DFT results

compound, space group, system, functional, result, expt.
Cl₄CuNbO, P4/n, -, HSE06, calculated band gap 1.67 eV, -
KAlF4, Cm, -, r2SCAN, average volume per atom 13.8 A^3/atom, KAlF4 (P4/mbm): volume 13.05 Å³/atom (diffraction)
O₂PrSmTe, P4/nmm, "temperature: 300, mass of: Pr, mass: 227.0", "Boltzmann equation in r2SCAN, with Pr's mass set to 227", "share of κ_lat due to interband phonon tunnelling at 300 K (r2SCAN, Boltzmann equation, mass substitution on one element) 3 %; four-phonon scattering fraction for heat-carrying modes at 300 K from the Boltzmann transport equation with r2SCAN and an altered atomic mass for one element 12 %; phonon mean free path at 50% cumulative lattice thermal conductivity at 300 K (BTE, r2SCAN, one element's mass changed) 11.7 nm", -
SrHI, P4/nmm, -, HSE06, calculated minimum direct band gap 4.45 eV, -
PS₄Tl₃, I4̄3m, -, r2SCAN+rVV10, formation energy from the elements -0.46 eV atom⁻¹, -
As₂Ga₂Te₅, P3̄m1, -, r2SCAN+rVV10, net magnetic moment μ 0.00 μB/atom, -
half-Heusler BiLuNi, -, temperature: 300, Boltzmann equation in PET-MAD (on a structure that the potential relaxed and DFT didn't), thermal-conductivity-weighted median phonon mean free path at 300 K from the BTE with a machine-learning interatomic potential 41.5 nm, -
O₂Te, P4̄2₁m, -, r2SCAN+rVV10, ε(0) 15.6, "O2Te (paratellurite, P41212): static permittivity 23.44 (single crystal, 300 K)"
Pt2Ga, Fm-3m, -, "phonons alone in r2SCAN, at 300 K", "electron λ_mfp (300 K, r2SCAN) 29.3 nm", -
LiHgCO3, P-1, -, HSE06, formation energy from the elements -1.41 eV atom⁻¹, -
AlZn₇, Fm3̄m, -, r2SCAN, theoretical density 6.87 g/cm^3; energy relative to competing phases 29 meV per atom; cohesive energy 1.70 eV atom⁻¹; DOS(EF) 0.29 per eV per atom, -
KSb, P2₁2₁2₁, temperature: 300, r2SCAN+rVV10, "maximum directional lattice thermal conductivity at 300 K from the Boltzmann transport equation with r2SCAN 0.58 W m-1 K-1; isotopically pure average lattice thermal conductivity at 300 K (r2SCAN, BTE) 0.40 W m-1 K-1; mode-averaged phonon linewidth normalized by frequency at 300 K in r2SCAN with van der Waals corrections 4.8 %; coherence fraction κC/(κP + κC) at 300 K in vdW-corrected r2SCAN 27 %; Γ_4ph/Γ_total of heat-carrying phonons at 300 K (r2SCAN, BTE) 18 %; Λ50 at 300 K (phonon BTE, r2SCAN) 6.9 nm", -